First-principles data

| Compound | Space group | System | Method | Remark | Highest phonon wavenumber at q = 0 (without LO–TO splitting) [cm^-1] | lab value |
|---|---|---|---|---|---|---|
| CoNi2Sn6 | P-3m1 | - | SevenNet-0 (machine-learned potential) | without LO-TO splitting | 152 | - |
| Te8 Ti1 W1 | #89 | - | MACE-MPA-0 (machine-learned potential) | without LO-TO splitting | 189 | - |
| Ga3 In1 Se3 Te1 | #156 | +2.4% shear strain between [1-100] and [11-20] | PBE+D3(BJ) | without LO-TO splitting | 289 | - |
| cinnabar HgTe | #152 | at 4 GPa | DFT-PBEsol | without LO-TO splitting | 165 | HgTe (zinc blende, F-43m): highest zone-centre phonon = 116 cm⁻¹ (film, 1.5 K, resonant Raman scattering) |
| Ga5AlSb6 | R3 | - | PET-OMat-S (machine-learned potential) | without LO-TO splitting | 291 | - |
| Al1 O4 Ta1 | #141 | - | DFT-PBEsol | without LO-TO splitting | 960 | - |
| Al6 Co1 Pt3 | #156 | - | EAM (force field) | without LO-TO splitting | 341 | - |
| Ge4 Pb1 Si3 | #156 | - | SevenNet-0 (machine-learned potential) | without LO-TO splitting | 362 | - |